Calculated properties

When Cu2ZnSnS4 (I-4) is measured, the volume is 20.02 Å³/atom (293 K, diffraction). With DFT (PBEsol), we obtain for kesterite Cu2ZnSnS4 a mean atomic volume of 19.5 Å^3/atom.
Calculations on monoclinic sodium silver aluminum oxide (NaAg2Al3O6) (space group C2/m) with DFT (PBEsol) yield a mean atomic volume of 10.2 Å^3/atom.
Calculations on orthorhombic vanadium tungsten nitride (VW2N3) (space group Amm2) with DFT (PBE) yield a mean atomic volume of 9.8 Å^3/atom.
Calculations on monoclinic intermetallic Fe4Ni3 (space group C2/m) with DFT (PBE) yield a mean atomic volume of 11.4 Å^3/atom.
Measurements on ZrSi (Cmcm) find a volume of 17.49 Å³/atom (diffraction). With MACE-MPA-0 (machine-learned potential), we obtain for beta-ZrSi a mean atomic volume of 17.6 Å^3/atom.
Calculations on Na3Cl2Br (space group P-6m2) with DFT (PBE) yield a mean atomic volume of 24.7 Å^3/atom.
Experimentally, HfO2 (P21/c) has a volume of 11.53 Å³/atom (diffraction). Calculations on HfO2 (space group P42/nmc) with DFT (r2SCAN) yield a mean atomic volume of 11.1 Å^3/atom.
With DFT (PBEsol), we obtain for PtPd2NiSi4 (space group Pm) a mean atomic volume of 14.0 Å^3/atom.
With DFT (PBE), we obtain for monoclinic Ge2BiSbTe2Se3 (space group Cm) a mean atomic volume of 30.1 Å^3/atom.
With PET-OMAD-S (machine-learned potential), we obtain for trigonal Al2AsSb (space group P3m1) a mean atomic volume of 25.9 Å^3/atom.
Calculations on trigonal gallium aluminum arsenide (Ga2AlAs3) (space group P3m1) with PET-MAD-S 1.6 (machine-learned potential) yield a mean atomic volume of 22.8 Å^3/atom.
Calculations on AlInGa6Sb8 (space group F-43m) with DFT (r2SCAN) yield a mean atomic volume of 29.7 Å^3/atom.
With BLYP, we obtain for FePbGeTaO6 (space group F-43m) (remark: doubtful) a mean atomic volume of 13.3 Å^3/atom.
As measured, TeO2 (P43212) has a volume of 14.66 Å³/atom (diffraction). Calculations on paratellurite (TeO2) with CHGNet 0.3.0 (machine-learned potential) yield a mean atomic volume of 16.0 Å^3/atom.
With SevenNet-l3i5 (machine-learned potential), we obtain for thortveitite-type Sc2Ge2O7 (space group C2/m) a mean atomic volume of 12.9 Å^3/atom.
With r²SCAN+D3(BJ), we obtain for tetragonal HfZrGeSiO8 (space group I-4) a mean atomic volume of 10.0 Å^3/atom.